DFT results

At the PET-MAD-S 1.6+D3(BJ) (machine-learned potential) level, ZrSn3S8 in #8 shows a volume of 23.0 Å³ per atom. At the PBEsol+DMFT level, Re substituting for Ti in C15 TiCo2 in Fd-3m (25% Re) shows a largest lasting moment of a d shell in the paramagnet of 0.290 μB and a largest instantaneous moment of a d shell of 1.623 μB. According to DFT (r2SCAN), the (10-10) MoPd5 surface in #189 (film thickness 4.1 Å) has a density of states within about 0.2 eV of the Fermi level of 1.586 states/eV per atom. According to DFT (PBEsol), Ru4CuAl5 in P4/m has a volume of 13.1 Å³ per atom. According to hybrid DFT (HSE06), Al incorporated on the Fe sublattice in ZrFe4Au in #216 (substitution level 1/16) has a density of states within about 0.4 eV of the Fermi level of 0.432 states/eV per atom, a spin polarisation near the Fermi level of -22.61 %, a net spin moment of the cell of 38.86 μB and a largest spin moment on one atom of 3.089 μB. According to hybrid DFT (HSE06), Sn incorporated on the Al sublattice (site 1 of 2) in ordered Ga0.25Al0.75P in #25 (substitution level 1/12) (remark: doubtful: it includes the strain energy of another functional's geometry) has a substitution energy of 2.57 eV. According to DFT (PBEsol), O incorporated on the N sublattice (next to 4 Hf and 2 Zr) in ordered Hf1.5Zr0.5N in #12 (substitution level 1/12) has a density of states within about 0.4 eV of the Fermi level of 0.680 states/eV per atom. As measured, BaCu2O2 (I41/amd) has a = 5.722, c = 10.064 Å (diffraction). At the DFT (r2SCAN) level, BaCu2O2 in #141 shows a lattice constant a of 5.726 Å, a density of 5.970 g/cm³, a mean distance to the nearest neighbour of 1.992 Å and a mean distance from Cu to its 2 nearest neighbours of 1.834 Å. According to r2SCAN+D3(BJ)-ATM, a neutral Cl monovacancy in Fr2SiCl6 in #225 (supercell of 36 atoms) has a net spin moment of the cell of 1 μB and a largest spin moment on one atom of 0.293 μB. According to DFT (PBEsol), FeCo3B4 in #8 has a mean distance from Fe to its 7 nearest neighbours of 2.085 Å and a mean distance from Co to its 7 nearest neighbours of 2.093 Å. According to DFT (PBEsol), the (10-11) calcium nitride surface in #164 (film thickness 17.8 Å) has an electron affinity of 1.47 eV. At the DFT (PBEsol) level, the (001) Ti5Nb2 surface in #15 (film thickness 13.4 Å) shows a surface energy of 2.24 J/m². According to DFT (r2SCAN), neutral O in an interstitial position in Ru3Te8 in #148 (Ru-rich limit, 33-atom supercell) has a formation energy of -0.66 eV. According to DFT (r2SCAN), the (110) surface of CdSn3Te4 in P4/mmm (6.2 Å film) has an ionization potential of 4.15 eV. At the DFT (PBEsol) level, the (11-20) surface of CuGeAsSe in R3m (3.9 Å film) shows an ionization potential of 5.21 eV. At the DFT (r2SCAN) level, the (110) NbVMo2 surface in #225 (film thickness 8.8 Å) shows a mean distance to the nearest neighbour of 2.626 Å, a distance between the film's outermost nuclei of 6.674 Å and a shortest distance between two atoms of 2.561 Å. According to hybrid DFT (HSE06), the (010) Cs2PbZn2S4 surface in #12 (film thickness 8.1 Å) has a mean distance to the nearest neighbour of 2.591 Å, a distance between the film's outermost nuclei of 6.475 Å and a shortest distance between two atoms of 2.193 Å. According to DFT (PBEsol), the (001) V5Se2S2 surface in #12 (film thickness 19.3 Å) has a surface energy of 0.87 J/m². According to HISS, C incorporated on the N sublattice (site 3 of 4) in Ga2Al3N4P in #160 (substitution level 1/12) has a density of states within about 0.4 eV of the Fermi level of 0.034 states/eV per atom. At the DFT (r2SCAN) level, a (10-10) thin film of Ti3Nb3GeSi2 (around 12 Å in thickness, indices relative to the ordered structure's axes, outermost Si exchanged for Pb) shows a density of states within about 0.2 eV of the Fermi level of 0.682 states/eV per atom. At the hybrid DFT (HSE06) level, V4CrIr5 in #123 shows a computed band gap of 0.00 eV. According to r2SCAN+D4, the (010) Ag5Al surface in #65 (film thickness 12.1 Å) (remark: doubtful) has a density of states within about 0.2 eV of the Fermi level of 0.274 states/eV per atom. At the rVV10 level, a sheet of InBi2Se4 in R-3m (1 layer) shows a work function of 5.15 eV. At the hybrid DFT (HSE06) level, BaCo2N2 in I4/mcm shows a density of states within about 0.2 eV of the Fermi level of 0.129 states/eV per atom. According to HISS, Y2LuScO6 in #14 has a computed band gap of 6.87 eV. At the DSH level, a neutral Y monovacancy (site 1 of 2) in SrY2Te4 in #10 (supercell of 28 atoms) (remark: doubtful) shows a net spin moment of the cell of 1 μB and a largest spin moment on one atom of 0.143 μB. At the hybrid DFT (HSE06) level, the (11-20) surface of VTa2NbC4 in R-3m (4.6 Å film) shows a density of states within about 0.2 eV of the Fermi level of 0.420 states/eV per atom. At the MACE-MPA-0 (machine-learned potential) level, a neutral In monovacancy (4-fold site) in Ba2AgIn3Sn4 in #115 (supercell size: 30 atoms, reference: pure elements) shows a formation energy of 0.16 eV. According to r2SCAN+rVV10, a neutral Mn interstitial in MnAu14Ge in Amm2 (32-atom cell) has a density of states within about 0.4 eV of the Fermi level of 0.315 states/eV per atom, a spin polarisation near the Fermi level of -4.99 %, a net spin moment of the cell of 12.85 μB and a largest spin moment on one atom of 4.296 μB. At the DFT (r2SCAN) level, the (110) V4W3Mn surface in #123 (film thickness 6.4 Å) shows a work function of 4.88 eV. At the hybrid DFT (HSE06) level, Ti3TaAl2C2 in #156 shows a density of states within about 0.4 eV of the Fermi level of 0.264 states/eV per atom. According to DFT (r2SCAN), a neutral Ir-on-Ni antisite in MgIr4NiGa2 in #123 (supercell size: 32 atoms, reference: pure elements) has a formation energy of 1.41 eV.